Compound; Space group; Case; Functional; Remark; Result; experimental value
SnSi7; I-42m, tetragonal; -; HSE06@PBE; -; computed VBM–CBM gap 1.00 eV; -
CdI2-type tin(IV) selenide; -; -; r2SCAN+D3(BJ); without LO-TO splitting; maximum zone-center phonon frequency (no LO-TO splitting) 251 cm⁻¹; -
FeNiB2; Pmc21, orthorhombic; -; PBE; -; "unit-cell parameter a 3.052 Å; cell length b 3.936 Å; lattice parameter c 5.261 Å; volumetric mass density 7.155 g cm⁻³; mean NN distance 1.959 Å; min. Ni–1NN distance 2.096 Å"; -
GaInAlN3; Imm2, orthorhombic; using the ScInAlN3 cell parameters; PBEsol; doubtful; direction-averaged hole mass m_h (harmonic mean) 0.551 m_e; -
CdSn3O4; P4mm, tetragonal; -; LDA; -; E_f -1.25 eV per atom; -
4H-zinc(II) sulfide; -; initial space group P63mc, form 2; PBEsol; -; average volume per atom 19.2 A^3/atom; volume 19.81 Å³/atom (4-layer polytype, diffraction)
molybdic oxide; -; 2D sheet, biaxial in-plane strain ε = +1%; LDA; -; EA 6.87 eV; -
V2Si; P63/mmc, hexagonal; -; MACE-MPA-0 (machine-learned potential); -; average volume per atom 13.0 A^3/atom; -
trigonal barium disilicide; -; (0001) biaxial strain, ε = -3%; PBE; -; "unit-cell parameter a 3.948 Å; lattice parameter c 5.463 Å; volumetric mass density 4.358 g cm⁻³; mean NN distance 2.690 Å; min. Si–1NN distance 2.391 Å; largest Si–ligand distance in the first coordination shell 2.391 Å"; BaSi2 (high-pressure form, EuGe2 type, P-3m1): a = 4.047, c = 5.33 Å (X-ray diffraction), density 4.26 g/cm³
NaLuO2; I41/amd, tetragonal; -; PBE; without LO-TO splitting; maximum zone-center phonon frequency (no LO-TO splitting) 432 cm⁻¹; -
Ba3Nb2SnO9; P4/mmm; at 4 GPa; optB88-vdW; -; computed VBM–CBM gap 0.00 eV; -
Ni3Cu3Sn2; Pm, monoclinic; under uniaxial strain of -0.75% in the [001] direction; MACE-MPA-0 (machine-learned potential); -; "E_strained − E_unstrained 0.319 meV/atom; σ_uniaxial (tensile > 0) -1.027 GPa"; -
α-strontium disilicide; -; -; WC; -; average volume per atom 22.9 A^3/atom; volume 23.04 Å³/atom (diffraction)
TiMo; Pm-3m, cubic; -; PBE; -; average volume per atom 15.8 A^3/atom; -
Ni4In7Sb; R3m, rhombohedral; -; PBE; -; "volumetric mass density 7.889 g cm⁻³; mean NN distance 2.672 Å; unit-cell parameter a 4.422 Å; lattice parameter c 43.28 Å; ⟨d⟩ from the Ni site to its 8 NNs 2.708 Å"; -
Si5C3Ge2; Imm2; at 1.5 GPa; r2SCAN; -; density of states N(E) averaged over approximately E_F ± 0.2 eV 0.161 states/eV per atom; -